Simulation summary

[AM05] ordered Ag2GeS2Te0.5Se0.5 (Cm), (001) biaxial strain, ε∥ = +2%, ε⊥ = 0: theoretical VBM–CBM gap = 0.4 eV
[r2SCAN+D3(BJ)] C8H8O2Te2 (P-1): theoretical VBM–CBM gap = 0.3 eV
[HSE] Mg2O3Pd (Immm) (remark: doubtful: a missing or small moment may come from starting with too little spin, or none): theoretical VBM–CBM gap = 0.0 eV
[HSE] AlCoLiNb (F-43m): theoretical VBM–CBM gap = 1.0 eV
[evGW@r2SCAN] SnCl2 (Pnma), on the lattice of SnBr2: theoretical VBM–CBM gap = 4.9 eV; vs expt.: unstrained SnCl2 (Pnma): band gap = 3.9 eV (300 K, diffuse reflectance)
[r2SCAN+D3(BJ)] 1T-CNb2S2 (P-3m1), at 1 gigapascals: theoretical VBM–CBM gap = 0.0 eV; vs expt.: CNb2S2 (MXene) at ambient pressure: band gap = 0 eV (a metal, no gap)
[HSE] brannerite-type zinc metavanadate, ε_biax = +1.5% in the (010) plane: theoretical VBM–CBM gap = 3.7 eV; vs expt.: unstrained ZnV2O6 (C2/m): band gap = 2.09 eV (powder, diffuse reflectance)
[optPBE-vdW] nickel(II) selenate (NiSeO4) (Cmcm) (remark: not the ground state): theoretical VBM–CBM gap = 0.5 eV
[GGA-PBEsol] Ni2Sc7Te2 (Imm2), -1.5% axial strain in the [100] direction: theoretical VBM–CBM gap = 0.0 eV
[LDA] Ir3NiPt2 (C2/m): theoretical VBM–CBM gap = 0.0 eV
[RS-DDH] bismuth oxysulphide (Bi2O2S) (Pnnm), at 1.5 gigapascals (remark: doubtful: the cell's symmetry or starting geometry may have kept it from a lower structure): theoretical VBM–CBM gap = 1.4 eV
[PBEsol+DMFT] FePd3Pt4 (P4/mmm): theoretical VBM–CBM gap = 0.0 eV
[DD-r2SCANH] Na2Ba2UO2S4 (P-1), +1.5% biaxial strain in the (001) plane: theoretical VBM–CBM gap = 3.2 eV
[GLLB-SC] Cd4GeSiO8 (P2/m), +2.4% biaxial strain in the (010) plane: theoretical VBM–CBM gap = 2.0 eV
[B3PW91] C4H8N3O4As (P1), on the lattice of C4H8N3O4P: theoretical VBM–CBM gap = 5.0 eV
[HSE] Br3KYb (Pm-3m) (remark: doubtful: two programs disagree under PBEsol; 4f levels left out): theoretical VBM–CBM gap = 5.1 eV
[OFR2] rutile tungsten(IV) oxide (P4_2/mnm), ε_biax = +1% in the (100) plane: theoretical VBM–CBM gap = 0.0 eV
[HSE] stannite-type CuMn2InSe4 (I-42m), +0.5% uniaxial strain along [110]: theoretical VBM–CBM gap = 1.9 eV
[HISS] Co4Cu4TaTi3 (Pmm2): theoretical VBM–CBM gap = 0.0 eV
[HSE] 36H-SiC (P3m1), +4.5% shear strain between [0001] and [11-20]: theoretical VBM–CBM gap = 2.4 eV; vs expt.: unstrained SiC (2H, P63mc): band gap = 3.35 eV (indirect)
[HSE] Zr6Co4AgAu (I4/mmm), +1% uniaxial strain along [001], other dimensions held: theoretical VBM–CBM gap = 0.0 eV
[r2SCAN+D3(BJ)] titanium(IV) selenide (TiSe2) (P6_3mc), at 2 gigapascals: theoretical VBM–CBM gap = 0.0 eV; vs expt.: TiSe2 (1T, normal state (1x1x1), P-3m1) at ambient pressure: band gap = 0.08 eV (300 K, ARPES)
[GGA-PBEsol] hexagonal-diamond germanium (P6_3/mmc), [0001]–[1-100] shear strain: +4.5%: theoretical VBM–CBM gap = 0.0 eV
[HSE] Cs2NaP (P63/mmc) (remark: doubtful: it relaxed to a cell whose proportions differ from the given one's by over 8%): theoretical VBM–CBM gap = 0.6 eV